Crystal & Space group & System & Theory & Remark & Result & experiment \\
\hline
Mg$_{2}$Ni$_{2}$Ta$_{2}$O$_{9}$ & P$\bar{3}$c1, No. 165 & - & PBE+U & - & lattice constant a 5.190 Å; lattice constant c 14.10 Å & - \\
HfNb3Si4 & Pmmn & - & DFT (PBEsol) & - & calculated band gap 0.00 eV & - \\
TaW3Ag & Cm & -1% uniaxial strain along [001] & PET-OMAD-S (machine-learned potential) & - & energy relative to the unstrained cell 1.766 meV/atom; uniaxial stress, positive in tension -3.459 GPa & - \\
Y2InN3 & I4/mmm & - & DFT (PBE) & doubtful & mean electron effective mass 0.28 electron masses & - \\
cubic barium ruthenate & - & at 4 GPa & DFT (LDA) & - & volume 12.1 Å³ per atom & BaRuO3 (R-3m) at ambient pressure: volume = 13.78 Å³/atom (diffraction) \\
Al$_{3}$P$_{2}$As & Imm2, No. 44 & -1% uniaxial strain along [001] & GFN1-xTB (tight binding) & - & volume 21.4 Å³ per atom & - \\
galena (PbS) & Fm-3m & - & r2SCAN+rVV10 & - & bulk modulus 63 GPa & bulk modulus = 58.6 GPa (galena, single crystal, 298 K, adiabatic) \\
Zn$_{3}$S$_{2}$Se & Cm, No. 8 & -2.4% uniaxial strain along [100] & WC & - & calculated smallest direct gap 1.638 eV & - \\
NaLiAs$_{2}$Se$_{4}$ & Cm, No. 8 & +2% uniaxial strain along [010] & hybrid DFT (HSE06) & - & calculated smallest direct gap 0.890 eV & - \\
VN & Fm-3m & on the lattice of NbN & DFT (PBEsol) & - & density of states within about 0.2 eV of the Fermi level 1.260 states/eV per atom; spin polarisation near the Fermi level 40.57 %; largest spin moment on one atom 0.618 μB & - \\
RuIrGeSi & P4mm, No. 99 & -1% biaxial strain in the (001) plane & DFT (PBE) & - & density of states within about 0.2 eV of the Fermi level 0.436 states/eV per atom; mean Fermi velocity 5.419 10⁵ m/s; energy relative to the unstrained cell 2.394 meV/atom; mean in-plane stress, positive in tension -3.289 GPa & - \\
BaSrHfTiO6 & F-43m & - & DFT (PBEsol) & doubtful & static dielectric constant 96.7 & - \\